Computed values

With MS1, we obtain for tetragonal ordered TiIn0.5Al0.5 (space group #123) a V/N of 17.6 Å³ per atom.
Calculations on tetragonal ordered In0.25Al0.75P (space group #115) (at 0.5 GPa) with WC yield a V/N of 21.5 Å³ per atom.
Calculations on tetragonal AuPdSrSi2 (space group #119) (+1.2% uniaxial strain along [110]) with PBEsol yield a V/N of 18.7 Å³ per atom.
With PBEsol, we obtain for tetragonal ordered Sn0.25Ge0.75 (space group #115) (+0.5% biaxial strain in the (001) plane) a V/N of 25.8 Å³ per atom.
With PET-OMat-S (machine-learned potential), we obtain for Ba3STe2 (space group P-3m1) a V/N of 40.6 Å³ per atom.
Calculations on monoclinic GaAl3Ca4O10 (space group #12) with HSE06 yield a V/N of 11.7 Å³ per atom.
With vdW-DF-cx, we obtain for monoclinic ordered MnS0.75Te0.25 (space group #8) (remark: not the ground state) a V/N of 23.6 Å³ per atom.
With r2SCAN+rVV10, we obtain for MgSiO3 (space group P21/m) a V/N of 10.9 Å³ per atom. Experimentally, MgSiO3 (Pbca) has a volume of 10.41 Å³/atom (diffraction).
With PBEsol, we obtain for monoclinic GaInSe3 (space group #9) a V/N of 26.6 Å³ per atom.
Calculations on Ge2PtSe5S (space group Cm) with r2SCAN+rVV10 yield a V/N of 22.2 Å³ per atom.
Calculations on tetragonal Mg2Na2PSb (space group #99) with r2SCAN yield a V/N of 24.2 Å³ per atom.
Calculations on orthorhombic SnLi2K2Te4 (space group #21) with rev-vdW-DF2 yield a V/N of 34.6 Å³ per atom.